Simulation summary

Calculations on a S atom occupying a N lattice site (SN) (next to 4 Sc) in ScAlN2 (#160) (on 1 of 16 sublattice sites) with B3LYP yield a calculated widest band gap in the vicinity of the Fermi level of 2.115 eV, a calculated HOMO-LUMO energy gap ΔEHL of 1.711 eV, a total spin magnetic moment of the cell of 1 μ_B and a largest atomic spin magnetic moment of 0.112 μ_B.
Calculations on a Lu atom occupying an Y lattice site (LuY) in La2YAlO6 (#148) (on 1 of 4 sublattice sites) with AM05 yield a calculated widest band gap in the vicinity of the Fermi level of 4.233 eV and a calculated HOMO-LUMO energy gap ΔEHL of 4.233 eV.
Calculations on a Cd atom occupying a Zn lattice site (CdZn) (site 2 of 2) in BeHgZn2Te4 (#82) (on 1 of 10 sublattice sites) with r2SCAN+D3(BJ)-ATM yield a calculated widest band gap in the vicinity of the Fermi level of 1.530 eV and a calculated HOMO-LUMO energy gap ΔEHL of 1.530 eV.
Calculations on a Na atom occupying an Y lattice site (Na_Y) in YVO4 (#141) (on 1 of 6 sublattice sites) with HSE06 hybrid DFT yield a calculated widest band gap in the vicinity of the Fermi level of 3.401 eV, a calculated HOMO-LUMO energy gap ΔEHL of 0.349 eV, a total spin magnetic moment of the cell of 2 μ_B and a largest atomic spin magnetic moment of 0.435 μ_B. Experiment gives undoped YVO4 (I41/amd) a band gap of 3.5 eV (host of activated phosphor).
With HSE06 hybrid DFT, we obtain for a Pd atom occupying a Se lattice site (PdSe) (site 1 of 2) in rhombohedral InSe (25% Pd doping) a calculated widest band gap in the vicinity of the Fermi level of 0.231 eV and a calculated HOMO-LUMO energy gap ΔEHL of 0.231 eV. Measurements on undoped InSe (layered bulk crystal, polytype not specified, R3m) find a band gap of 1.35 eV (optical transmission).
Calculations on a neutral Mg-site vacancy (VMg) (site 2 of 3) in Mg5MnS6 (#12) (periodic cell with 36 atoms) with SCAN+rVV10 yield a calculated widest band gap in the vicinity of the Fermi level of 1.174 eV and a calculated HOMO-LUMO energy gap ΔEHL of 0.253 eV.
With HSE06 hybrid DFT, we obtain for YSeF (#62) a calculated widest band gap in the vicinity of the Fermi level of 3.395 eV and a calculated HOMO-LUMO energy gap ΔEHL of 3.395 eV.
With DD-RSH-CAM, we obtain for chalcopyrite AgInS2 (I-42d) a calculated widest band gap in the vicinity of the Fermi level of 1.860 eV and a calculated HOMO-LUMO energy gap ΔEHL of 1.860 eV. As measured, it has a band gap of 1.9 eV (chalcopyrite, direct, at unspecified low temperature, electroreflectance).